First-principles data

Calculations on Cd3Y4Fe2 (space group #10) with PBEsol (remark: without LO-TO splitting) yield a highest optical phonon frequency at Γ of 293 cm^-1.
Calculations on Ag2CuSiSTe3 (space group #8) with PBEsol yield a near-Fermi-level density of states (DOS, window half-width ≈ 0.2 eV) of 0.379 states/eV per atom.
With MS1, we obtain for Mg6AgGa2 (space group P-62m) a heat of formation of -0.2 eV atom⁻¹.
Calculations on BaHOI (space group P63mc) with PBEsol yield a heat of formation of -2.0 eV atom⁻¹.
With PET-OMAD-S (machine-learned potential), we obtain for La3AuN3 (space group #123) (+1.5% axial strain in the [100] direction) an atomic volume of 18 Å³/atom.
With MACE-MPA-0 (machine-learned potential), we obtain for CaMnWO6 (space group P312) an elastic stiffness constant C44 of 41.12 GPa, a Poisson's ratio (Voigt–Reuss–Hill average) of 0.287, a polycrystalline longitudinal sound velocity of 5.606 km s⁻¹, a polycrystalline transverse sound velocity of 3.062 km s⁻¹ and a Debye temperature from elastic constants of 432.8 K.
With HSEsol, we obtain for Ta6Sn2As (space group #189) an atomic volume of 18 Å³/atom.
With HSE06, we obtain for ordered GeSe0.5Te0.5 (space group #8) (+3% isotropic strain within the (001) plane) a computed minimum direct band gap of 1.073 eV, an elastic strain energy of 7.345 meV atom⁻¹ and an average in-plane stress (tensile positive) of 1.536 GPa.
With rSCAN, we obtain for BaLuCuAlO5 (space group #99) a near-Fermi-level density of states (DOS, window half-width ≈ 0.2 eV) of 0.079 states/eV per atom.
Calculations on Li2TlAsI6 (space group #148) with r²SCAN yield an incompressibility of 12 GPa.
With HSE06, we obtain for AuCu2Li (space group #119) a near-Fermi-level density of states (DOS, window half-width ≈ 0.2 eV) of 0.219 states/eV per atom and an avg. Fermi velocity vF of 11.85 10⁵ m/s.
With r2SCAN+rVV10, we obtain for C2H12Ga2N2 (space group #14) (shear strain of +1.5% between the [001] and [010] directions) (remark: doubtful) a harmonic average of the effective mass of holes over crystal directions of 3.720 m_e.
Calculations on GaAl2B2As5 (space group #160) with MGGAC yield an E_onset (α = 10 μm⁻¹) of 3.183 eV, an optical reflectance for 589 nm light of 26.61 %, a n(589 nm) of 3.131, an extinction coefficient k at 589 nm of 0.046, a n(193 nm) of 2.021 and an extinction coefficient k at 193 nm of 2.933.
With r²SCAN, we obtain for Ga6AlAsSb6 (space group #160) (-2% isotropic strain within the (0001) plane) an out-of-plane strain normal to (0001) of 0.946 %.
With PET-MAD-S 1.6 (machine-learned potential), we obtain for Mg2Cu2PAs (space group #187) a wavenumber of the lowest-lying optical phonon at the Brillouin zone centre (negative if imaginary) of -44.78 cm^-1.
With PBEsol, we obtain for ZrMnNi2 (space group Pmmm) (remark: not the ground state) a ρ of 8.296 g/cm³, an average nearest-neighbour interatomic distance of 2.633 Å, an a-axis length of 3.645 Å, a b-axis length of 3.802 Å, a c-axis lattice parameter of 3.807 Å and a mean distance between the nickel site and the 12 closest atoms of 2.653 Å.
With HSE03, we obtain for HfScIr2 (space group #225) (remark: doubtful: the cell is unstable against strain in DFT) an elastic stiffness constant C11 of 65.39 GPa, an elastic stiffness constant C12 of 266.5 GPa and an elastic stiffness constant C44 of 88.59 GPa.
With GW (G0W0@HSE06), we obtain for SrCaSn2O6 (space group P4/mmm) a computed minimum direct band gap of 4.222 eV.
Calculations on BaY2Se3 (space group P-3m1) (P-3m1 order) with LDA yield a near-Fermi-level density of states (DOS, window half-width ≈ 0.4 eV) of 0.411 states/eV per atom.
With PBEsol+DMFT, we obtain for paramelaconite (Cu4O3) a computed Eg of 1.9 eV. Experimentally, Cu4O3 (paramelaconite, I41/amd) has an optical gap of 1.75 eV (298 K, approximate, sputtered film, direct allowed transition assumed, Tauc plot).
With SCAN+rVV10, we obtain for Cs2SnO2 (space group #2) (using the Cs2PbO2 cell parameters) a computed minimum direct band gap of 1.734 eV.
With OFR2, we obtain for InSbSTe2 (space group Imm2) (on the lattice of BiSbSTe2) a near-Fermi-level density of states (DOS, window half-width ≈ 0.2 eV) of 0.502 states/eV per atom.
With rVV10, we obtain for Te4As3PSe2 (space group #8) a ρ of 5.567 g/cm³, an average nearest-neighbour interatomic distance of 2.723 Å, an a-axis length of 19.77 Å, a b-axis length of 4.014 Å, a c-axis lattice parameter of 6.998 Å and a conventional-cell β of 97.09 °.
With PBEsol, we obtain for MgZnIn (space group #12) a heat of formation of -0.1 eV atom⁻¹.
With r²SCAN, we obtain for BaPtTeO6 (space group #149) an elastic stiffness constant C33 of 120.4 GPa, an elastic stiffness constant C44 of 36.91 GPa, a Poisson's ratio (Voigt–Reuss–Hill average) of 0.327, a polycrystalline longitudinal sound velocity of 4.871 km s⁻¹, a polycrystalline transverse sound velocity of 2.468 km s⁻¹ and a Debye temperature from elastic constants of 330.4 K.
Calculations on Co5Ni4 (space group I4/mmm) (+1.5% shear strain between [001] and [110]) with PBEsol yield a near-Fermi-level density of states (DOS, window half-width ≈ 0.2 eV) of 1.023 states/eV per atom, a spin polarization around the Fermi energy of -69.99 %, a largest single-site spin moment (m_max) of 1.637 Bohr magnetons, an elastic strain energy of 1.253 meV atom⁻¹ and a shearing stress (τ) of 2.569 GPa.
With HISS, we obtain for ordered Ta0.25Nb0.75Au2 (space group #71) a computed Eg of 0.0 eV.
Calculations on FeCo2PdNi4 (space group #115) with SevenNet-l3i5 (machine-learned potential) yield a Voigt–Reuss–Hill shear modulus of 84.25 GPa, an aggregate Young's modulus Y (VRH) of 222.3 GPa, an elastic stiffness constant C11 of 266.8 GPa, an elastic stiffness constant C12 of 170.6 GPa, an elastic stiffness constant C13 of 174.0 GPa and an elastic stiffness constant C33 of 275.3 GPa.
With PBEsol, we obtain for LaIr2 (space group Fd-3m) a ρ of 15.60 g/cm³, an average nearest-neighbour interatomic distance of 2.856 Å, an a-axis length of 7.638 Å and a mean distance between the lanthanum site and the 16 closest atoms of 3.202 Å. When it is measured, a = 7.686 Å (C15 Cu2Mg type).
Calculations on C13H10N4O5 (space group #5) (-1.5% isotropic strain within the (010) plane) with r2SCAN+D3(BJ) yield an elastic strain energy of 0.533 meV atom⁻¹ and an average in-plane stress (tensile positive) of -0.614 GPa.
With PBEsol+DMFT, we obtain for TaNi2Al5 (space group #139) (P = 6 GPa) a largest local d moment surviving at long times in the paramagnet of 0.034 Bohr magnetons, a maximum short-time (τ = 0) d-shell moment of 0.908 Bohr magnetons and a m*/m_band of 1.048.
With r2SCAN+rVV10, we obtain for Ca2NiN2 (space group #12) (+0.5% axial strain in the [010] direction) an atomic volume of 15 Å³/atom. In experiments on unstrained Ca2NiN2 (I4/mmm), the volume is 15.56 Å³/atom (297 K, diffraction).